When tetragonal ZrHfGe2O8 in I-4, no. 82 is calculated with HSE06@PBE, the computed band gap is 5.79 eV.

When monoclinic Al4P3As in Pm, no. 6 is calculated with DFT (LDA) (remark: doubtful), the electron effective mass is 0.32 m_e.

We ran DFT (LDA) on a 2D sheet of Ge2PBr (+2% biaxial strain in its plane) and found that its energy relative to the unstrained cell is 4.853 meV/atom and its mean in-plane stress, positive in tension is 1.826 N/m.

When CaPbZr2O6 in P4/mmm is calculated with DFT-PBEsol, the electron effective mass is 0.64 m_e.

When tetragonal NbHfN2 in P4/mmm, no. 123 is calculated with WC+SOC (remark: doubtful), the mean Fermi velocity is 8.457 10⁵ m/s.

We ran DFT-PBE on tetragonal BiRb6As in P4/mmm, no. 123 (at 1.5 GPa) and found that its lattice constant a is 6.032 Å, its lattice constant c is 8.634 Å, its density is 4.211 g/cm³, its mean distance to the nearest neighbour is 3.681 Å, its shortest distance from Rb to its first shell of neighbours is 3.652 Å and its longest distance from Rb to its first shell of neighbours is 4.516 Å.

We ran DFT (LDA) on orthorhombic SnGe2SiO8 in Pmmm, no. 47 and found that its volume is 9.7 Å³/atom.

When rhombohedral Sr2OTe in R-3m, no. 166 is calculated with GW (G0W0@PBE), the computed smallest direct gap is 2.075 eV.

We ran DFT-PBE on monoclinic Y2GeSiO7 in Pm, no. 6 (+1% biaxial strain in the (001) plane) and found that its volume is 13.8 Å³/atom.

When trigonal HgSiN2 in P3m1, no. 156 is calculated with DFT-PBE, the lowest optical phonon at the zone centre (negative if imaginary) is 70.54 cm⁻¹.

We ran SevenNet-0 (machine-learned potential) on tetragonal TaCrN2 in P4/mmm, no. 123 and found that its shear modulus (Hill average) is 52.47 GPa, its Young's modulus (Hill average) is 150.2 GPa, its elastic constant C11 is 436.6 GPa, its elastic constant C12 is 424.5 GPa, its elastic constant C13 is 218.7 GPa and its elastic constant C33 is 663.6 GPa.

We ran GFN1-xTB (tight binding) on B3N2P in Imm2 (+1.5% shear strain between [001] and [100]) and found that its lowest optical phonon at the zone centre (negative if imaginary) is 352.1 cm⁻¹.

We ran DFT-PBE on anti-NiAs-type NbN (started as NiAs type) and found that its density of states within about 0.2 eV of the Fermi level is 0.305 states/eV per atom, its mean Fermi velocity is 4.610 10⁵ m/s and its energy relative to the P63/mmc structure is -36.65 meV/atom.

When CsCl-type MnHg in Pm-3m is calculated with DFT-PBE, the lattice constant a is 3.309 Å, the density is 11.71 g/cm³, the mean distance to the nearest neighbour is 2.866 Å, the shortest distance from Mn to its first shell of neighbours is 2.866 Å and the longest distance from Mn to its first shell of neighbours is 2.866 Å. Experimentally, MnHg (Pm-3m) has a = 3.318 Å (B2, powder, 297 K, 52.4 at.% Mn by analysis, X-ray diffraction).

When anti-bixbyite Mg3P2 is calculated with PET-OMat-S (machine-learned potential), the volume is 21.9 Å³/atom. Experiment gives it a volume of 21.65 Å³/atom (diffraction).

We ran PBE+D3(BJ) on tetragonal CdBi2 in I4/mmm, no. 139 and found that its formation energy is 0.10 eV/atom.

We ran PET-OMAD-S (machine-learned potential) on Ag5CdPb2 in Pmm2 and found that its formation energy is 0.05 eV/atom.

We ran DFT-HSE06 on a 2D sheet of MoSeTe (remark: doubtful) and found that its ionization potential is 5.92 eV.

When KNiP3O9 in R3 is calculated with DFT-r2SCAN, the magnetic moment is 0.14 μB/atom.

We ran DFT-PBE on orthorhombic WTiO5 in Pmn21, no. 31 (-1.5% biaxial strain in the (100) plane) and found that its longest distance from W to its first shell of neighbours is 2.079 Å and its strain normal to the (100) plane is 0.849 %.

We ran PET-MAD-S 1.6 (machine-learned potential) on trigonal Mo3Nb2HfN6 in P3m1, no. 156 (+1.5% uniaxial strain along [1-100]) and found that its energy relative to the unstrained cell is 2.589 meV/atom and its uniaxial stress, positive in tension is 5.165 GPa.

We ran DFT (LDA) on Ga2Cd3SnO8 in Cm and found that its volume is 12.2 Å³/atom.

We ran DFT-r2SCAN on rhombohedral Zn2Cd3Se5 in R3m, no. 160 (+1% biaxial strain in the (11-20) plane) and found that its computed band gap is 1.02 eV. In the lab, Cd0.6Zn0.4Se (alloy, hexagonal wurtzite, P63mc) shows a band gap of 2.2 eV (film, 300 K, optical transmission).

When face-centered cubic Au is calculated with DFT-r2SCAN, the elastic constant C44 is 26.64 GPa, the Poisson's ratio (Hill average) is 0.442, the longitudinal speed of sound in a polycrystal is 3.117 km/s, the transverse speed of sound in a polycrystal is 1.005 km/s and the elastic Debye temperature is 131.0 K. Measurements on Au (Fm-3m) find a C44 of 42 GPa (cubic, single crystal, 296.5 K), a Poisson's ratio of 0.44 (fcc), a longitudinal speed of sound of 3.281 km/s (298 K), a transverse speed of sound of 1.2 km/s (polycrystal, 295 K) and a Debye temperature of 178 K (fcc, 298 K, calorimetric).